Calculated properties

Calculations on monoclinic Sr₂As₂O₂Te₂Se [C2/m] with MACE-MPA-0 (machine-learned potential) yield an energy of formation of -1.4 eV/atom.
As measured, Cu2S (P43212) has a volume of 15.02 Å³/atom (diffraction). Calculations on orthorhombic Cu₂S [Cmcm] with DFT (PBEsol) yield a volume of 16 Å³/atom.
With GAM, we obtain for LaNiGa5 [P4/mmm] a lowest optical phonon at the zone centre (negative if imaginary) of 90.92 cm⁻¹.
Calculations on monoclinic Ba₃SrAu₂O₄Br₂ [Cm] with hybrid DFT (HSE06) yield a computed band gap of 3.5 eV.
Calculations on monoclinic Cd₂MgSeTe₂ [C2] with PET-OMAD-S (machine-learned potential) (remark: without LO-TO splitting) yield a top optical phonon of 275 cm-1.
With DFT (r2SCAN), we obtain for monoclinic K₂ThSnS₄ [P2/m] an energy of formation of -1.6 eV/atom.
With DFT (PBEsol), we obtain for SnGeSi2O8 [Cmm2] a static permittivity of 14.
Calculations on trigonal Sr₃Ti₂SnO₉ [P3̄m1] with r2SCAN+rVV10 yield a computed smallest direct gap of 3.105 eV.
With hybrid DFT (HSE06), we obtain for monoclinic NaLa₂AgTe₄ [P2/m] a lowest optical phonon at the zone centre (negative if imaginary) of -31.07 cm⁻¹.
With PET-OMAD-S (machine-learned potential), we obtain for tetragonal In₄C₂SSe [I4̄] a bulk modulus of 78 GPa.
Calculations on orthorhombic IrB [Immm] with r2SCAN+SOC yield a density of states within about 0.2 eV of the Fermi level of 0.325 states/eV per atom and a mean Fermi velocity of 4.957 10⁵ m/s.
Calculations on triclinic Zn₃CdAl₄As₄O₄ [P1] with hybrid DFT (HSE06) yield a highest zone-centre vibration of the computed cell of 666.9 cm⁻¹ and an energy of mixing from ZnAlAsO and CdAlAsO in the Pca21 structure of 0.255 meV/atom.